{"formula": "monoclinic Lu2AlGaN4", "sg": "C2/m", "xc": "r2SCAN meta-GGA", "remark": "without LO-TO splitting", "highest phonon wavenumber at q = 0 (without LO–TO splitting) [1/cm]": 649}
{"formula": "tetragonal RbNaBe2P2", "sg": "P4mm", "xc": "PET-MAD-S 1.6 (machine-learned potential)", "volume [Å^3/atom]": 20.4}
{"formula": "AgHS", "sg": "Aem2", "case": "-0.75% biaxial strain in the (100) plane", "xc": "rVV10", "wavenumber of the lowest-lying optical phonon at the Brillouin zone centre (negative if imaginary) [1/cm]": 48.25}
{"formula": "Sr2N2H", "sg": "C2/c", "xc": "r2SCAN meta-GGA", "volume [Å^3/atom]": 18.0}
{"formula": "antiperovskite Sc3TlC", "xc": "PET-OMAD-S (machine-learned potential)", "K_0 [GPa]": 99}
{"formula": "cubic Ni2GeO4 (nickel germanate)", "sg": "Fd-3m", "case": "at a pressure of 12 GPa", "xc": "HSE06 hybrid DFT", "volume [Å^3/atom]": 9.5}
{"formula": "rhombohedral AuSn2Sb", "sg": "R-3m", "xc": "AM05", "remark": "without LO-TO splitting", "highest phonon wavenumber at q = 0 (without LO–TO splitting) [1/cm]": 116}
{"formula": "orthorhombic Co6Zn3Si2Ge", "sg": "Cmmm", "case": "biaxial ε_∥ = +2%, (001) plane", "xc": "r2SCAN+SOC", "electronic density of states near the Fermi level (within about 0.4 eV) [states/eV per atom]": 0.527, "strain energy [meV/atom]": 5.795, "half-trace of the in-plane stress tensor (compression negative) [GPa]": 4.810}
{"formula": "cubic perovskite BaMoO3", "sg": "Pm-3m", "case": "-2% uniaxial strain along [111]", "xc": "HSE06 hybrid DFT", "electronic density of states near the Fermi level (within about 0.2 eV) [states/eV per atom]": 0.316, "strain energy [meV/atom]": 3.734, "uniaxial stress (tension positive) [GPa]": -4.680}
{"formula": "orthorhombic Ga3Al2As4Sb", "sg": "Imm2", "xc": "GFN1-xTB (tight binding)", "remark": "without LO-TO splitting", "highest phonon wavenumber at q = 0 (without LO–TO splitting) [1/cm]": 360}
{"formula": "MgYLu2O", "sg": "P4/mmm", "xc": "MACE-MPA-0 (machine-learned potential)", "c44 [GPa]": 54.50, "VRH Poisson's ratio": 0.291, "polycrystalline longitudinal sound velocity [km/s]": 4.285, "polycrystalline shear wave velocity [km/s]": 2.326, "elastic Debye temperature θ_D [K]": 276.3}
{"formula": "MoFe2AlN", "sg": "P4/mmm", "xc": "mBEEF", "formation enthalpy [eV per atom]": -0.26}
{"formula": "FrCsKLaI6", "sg": "F-43m", "xc": "PET-MAD-S 1.6+D3(BJ) (machine-learned potential)", "Γ-point frequency of the computational cell's topmost phonon branch [1/cm]": 154.0}
{"formula": "tetragonal Sr2MnO2Cl2", "sg": "I4/mmm", "case": "-1.6% [001] uniaxial strain", "xc": "DFT-LDA", "net spin moment [μ_B/atom]": 0.63}
{"formula": "TaSi", "sg": "Pnma", "case": "+1% uniaxial strain along [001]", "xc": "r2SCAN meta-GGA", "wavenumber of the lowest-lying optical phonon at the Brillouin zone centre (negative if imaginary) [1/cm]": 96.82}
{"formula": "tetragonal CdAl2GeN4", "sg": "I-42m", "xc": "DFT (PBEsol)", "remark": "without LO-TO splitting", "highest phonon wavenumber at q = 0 (without LO–TO splitting) [1/cm]": 720}
{"formula": "tetragonal Cd5S3Te2", "sg": "I-4m2", "case": "-2.25% [001] uniaxial strain", "xc": "Stillinger-Weber (force field)", "strain energy [meV/atom]": 2.718, "uniaxial stress (tension positive) [GPa]": -1.358}
{"formula": "cubic Sr3PCl3", "sg": "Pm-3m", "xc": "DFT (PBEsol)", "total (electronic + ionic) dielectric constant": 10.0}
{"formula": "tetragonal CsZnTlF4", "sg": "I4mm", "case": "+3% [001] uniaxial strain", "xc": "r2SCAN meta-GGA", "remark": "without LO-TO splitting", "highest phonon wavenumber at q = 0 (without LO–TO splitting) [1/cm]": 389}
{"formula": "monoclinic CoInO4", "sg": "P21/c", "case": "constrained to the IrInO4 lattice", "xc": "SevenNet-l3i5 (machine-learned potential)", "remark": "without LO-TO splitting", "highest phonon wavenumber at q = 0 (without LO–TO splitting) [1/cm]": 581}
{"formula": "cubic Hf3N4", "sg": "I-43d", "xc": "DFT (PBEsol)", "remark": "doubtful: two programs disagree under PBEsol", "average κ_L at 300 K [W/mK]": 10.03, "direction-averaged lattice contribution to the thermal conductivity at 300 K with every element isotopically pure [W/mK]": 10.10}
{"formula": "hexagonal CaMgGe", "sg": "P63/mmc", "xc": "HISS", "volume [Å^3/atom]": 23.5}
{"formula": "tetragonal Y5Co4Cu", "sg": "P4/mmm", "case": "constrained to the Sc5Co4Cu lattice", "xc": "WC", "remark": "doubtful", "electronic density of states near the Fermi level (within about 0.2 eV) [states/eV per atom]": 0.572}
{"formula": "SnGe3", "sg": "Cmcm", "xc": "DFT (PBEsol)", "formation enthalpy [eV per atom]": 0.03}
{"formula": "rhombohedral SrThCl6", "sg": "R-3", "case": "under +1.5% shear between [11-20] and [0001]", "xc": "r2SCAN+D4", "strain energy [meV/atom]": 0.257, "shear stress component [GPa]": 0.172}
{"formula": "tetragonal WRh4", "sg": "I4/m", "xc": "PET-OMat-S (machine-learned potential)", "c44 [GPa]": 175.0, "VRH Poisson's ratio": 0.278, "polycrystalline longitudinal sound velocity [km/s]": 5.587, "polycrystalline shear wave velocity [km/s]": 3.100, "elastic Debye temperature θ_D [K]": 422.9}
{"formula": "trigonal InGaAl4As6", "sg": "P3m1", "xc": "DFT (PBEsol)", "c13 [GPa]": 34.24, "c33 [GPa]": 142.2, "c44 [GPa]": 29.07, "VRH Poisson's ratio": 0.276, "H_V (empirical estimate) [GPa]": 5.435, "polycrystalline longitudinal sound velocity [km/s]": 5.175}
{"formula": "Na2PdC2", "sg": "P-3m1", "case": "-3.6% uniaxial strain along [0001]", "observed": "unstrained Na2PdC2 (P-3m1): smallest direct gap 2.09 eV (powder, diffuse reflectance)", "xc": "HSE12s", "calculated energy gap [eV]": 1.48}
{"formula": "rhombohedral COSe", "sg": "R3m", "xc": "HSE06+BSE", "exciton binding energy (lowest direct state) [eV]": 3.579, "lowest dipole-allowed exciton energy [eV]": 4.048}
{"formula": "antiperovskite Ca3NBi", "xc": "r2SCAN meta-GGA", "K_0 [GPa]": 59}
{"formula": "SnTe", "sg": "R-3m", "case": "-0.75% biaxial strain in the (0001) plane", "xc": "optPBE-vdW", "strain energy [meV/atom]": 0.768, "half-trace of the in-plane stress tensor (compression negative) [GPa]": -0.462}
{"formula": "Pb2Zn2BiSbF2", "sg": "P4mm", "xc": "MS0", "volume [Å^3/atom]": 21.8}